{"formula": "MoSSe", "sg": "P63mc", "case": "+2.4% biaxial strain in the (0001) plane", "xc": "LDA", "mean atomic volume [A^3/atom]": 18.9}
{"formula": "InAlAsSb", "sg": "Pmm2", "case": "+1.5% biaxial strain in the (100) plane", "xc": "SevenNet-0+D3(BJ) (machine-learned potential)", "mean atomic volume [A^3/atom]": 29.0}
{"formula": "ordered W₀.₅Mo₀.₅STe", "sg": "P3m1", "xc": "optB88-vdW", "mean atomic volume [A^3/atom]": 22.3}
{"formula": "ordered Sn₀.₃₇₅Si₀.₆₂₅", "sg": "Cmm2", "case": "under uniaxial strain of +1% in the [100] direction", "xc": "LDA", "mean atomic volume [A^3/atom]": 24.1}
{"formula": "Al₃CuPtTi", "sg": "Amm2", "xc": "PET-MAD-S 1.6 (machine-learned potential)", "mean atomic volume [A^3/atom]": 14.5}
{"formula": "O₆ReS", "sg": "I4/mmm", "case": "at a pressure of 7.5 GPa", "xc": "PET-OMat-S (machine-learned potential)", "mean atomic volume [A^3/atom]": 10.9}
{"formula": "Ba₃O₉Sn₂Zr", "sg": "P4/mmm", "case": "under uniaxial strain of +0.5% in the [001] direction", "xc": "PET-OMat-S+D3(BJ) (machine-learned potential)", "mean atomic volume [A^3/atom]": 14.6}
{"formula": "C₂TaZr", "sg": "P4/mmm", "case": "(001) biaxial strain, ε = +1.6%", "xc": "PBE", "mean atomic volume [A^3/atom]": 12.3}
{"formula": "C₄Ge₂HfSi₅", "sg": "Pmm2", "case": "(100) biaxial strain, ε = +0.8%", "xc": "PET-MAD-S 1.6 (machine-learned potential)", "mean atomic volume [A^3/atom]": 14.3}
{"formula": "GeO₆SiTi", "sg": "P2", "case": "under uniaxial strain of -3.6% in the [001] direction", "xc": "r²SCAN", "mean atomic volume [A^3/atom]": 16.4}
{"formula": "Ga2O3", "sg": "R3m", "xc": "CHGNet 0.3.0 (machine-learned potential)", "mean atomic volume [A^3/atom]": 10.7, "experimental value": "Ga2O3 (C2/m): volume = 10.44 Å³/atom (273 K, diffraction)"}
{"formula": "Mo₃NbS₆Se₆W₂", "sg": "P-62m", "case": "under uniaxial strain of +1.5% in the [0001] direction", "xc": "rev-vdW-DF2", "mean atomic volume [A^3/atom]": 19.5}
{"formula": "S₆SnTaTi", "sg": "P3m1", "xc": "PBE+D3(BJ)", "mean atomic volume [A^3/atom]": 19.7}
{"formula": "Ni₂PdPt", "sg": "R3m", "xc": "PBE", "mean atomic volume [A^3/atom]": 13.5}
{"formula": "ordered VTa₀.₅Nb₀.₅O₄", "sg": "C2/m", "case": "(100) biaxial strain, ε = -1.5%", "xc": "LDA", "mean atomic volume [A^3/atom]": 10.4}
{"formula": "ordered Ga₀.₇₅Al₀.₂₅Te₀.₁₂₅Se₀.₈₇₅", "sg": "P3m1", "case": "(10-10) biaxial strain, ε = +0.5%", "xc": "r2SCAN+D3(BJ)", "mean atomic volume [A^3/atom]": 25.5}
{"formula": "Ba₂NbO₆Zr", "sg": "P4/mmm", "xc": "MACE-MPA-0 (machine-learned potential)", "mean atomic volume [A^3/atom]": 14.9}
{"formula": "CoGe₄Ni₂Ru", "sg": "Pm", "case": "under uniaxial strain of -2.4% in the [010] direction", "xc": "SevenNet-0 (machine-learned potential)", "remark": "doubtful: it relaxed to a cell whose proportions differ from the given one's by over 8%", "mean atomic volume [A^3/atom]": 13.9}
{"formula": "N₆NbTa₂V₃", "sg": "P-6", "xc": "PBEsol", "mean atomic volume [A^3/atom]": 10.3}
{"formula": "O₂Sc₂Se", "sg": "I4/mmm", "xc": "PBE", "mean atomic volume [A^3/atom]": 15.0}
{"formula": "S₄SnTl₂Zn", "sg": "C2/m", "xc": "MACE-MPA-0 (machine-learned potential)", "mean atomic volume [A^3/atom]": 24.2}
{"formula": "ordered Ta₀.₂₅Nb₀.₇₅N", "sg": "P-6m2", "case": "(10-10) biaxial strain, ε = +1.5%", "xc": "MACE-MPA-0 (machine-learned potential)", "mean atomic volume [A^3/atom]": 11.1}
{"formula": "F₇MgNiTl₂", "sg": "Imma", "xc": "PBE+U", "mean atomic volume [A^3/atom]": 14.9}
{"formula": "C₃Si₂Ti", "sg": "P3m1", "case": "at a pressure of 15 GPa", "xc": "PBEsol", "mean atomic volume [A^3/atom]": 9.9}